zinc silicon nitride (ZnSiN<sub>2</sub>) (space group P3m1) by PBE => mean atomic volume 10.7 Å³ per atom
tantalum titanium oxide TaTiO<sub>4</sub> (space group Cmmm) by MACE-MPA-0 (machine-learned potential) => mean atomic volume 11.4 Å³ per atom
rock-salt CsCl (space group Fm-3m) by PBEsol => mean atomic volume 40.9 Å³ per atom [measured: volume 43.24 Å³/atom (diffraction)]
Cu-Ir compound Cu<sub>3</sub>Ir (space group Pm-3m) by LDA => mean atomic volume 11.7 Å³ per atom